First-principles data

| compound | symmetry | system | theory | remark | result | experiment |
|---|---|---|---|---|---|---|
| TiNb4TaC6 | P1 | neutral C vacancy (next to 5 Nb and 1 Ta), 36-atom cell, from the pure elements | GGA-PBEsol | - | formation energy 0.12 eV | - |
| TaNb2 | Cmmm | H_{i}^0, 24-atom cell, Ta-rich growth conditions | GGA-PBEsol | - | formation energy -0.53 eV | - |
| ScPdIn2 | C2/m | Sn_{In} (12-fold site), site fraction 1/16 | r2SCAN meta-GGA | - | substitution energy 0.06 eV | - |
| Cd2SeS | P-4m2 | - | DFT-LDA | doubtful | mean electronic relative permittivity 8.753; long-wavelength refractive index (mean over directions) 2.959 | Cd2SeS (alloy, P63mc): refractive index = 2.35 (film, transmission) |
| Hg3Zn2Te5 | I-4m2 | - | GGA-PBEsol | - | volume 31.7 Å³/atom | - |
| ErAuCu4 | F-43m | Hf_{Er}, site fraction 1/4 | GGA-PBEsol | - | substitution energy 0.16 eV | - |
| CdZn5S2Se4 | P1 | Fe_{Zn} (site 5 of 5), site fraction 1/10 | GGA-PBEsol | - | net spin moment of the cell 4 μB; largest spin moment on one atom 3.240 μB | - |
| InGa3Al2As2Sb4 | P1 | - | HSE06 hybrid DFT | doubtful: it includes the strain energy of another functional's geometry | energy of mixing from Ga2AlAsSb2 and In2AlAsSb2 in the Cm structure -0.565 meV/atom | - |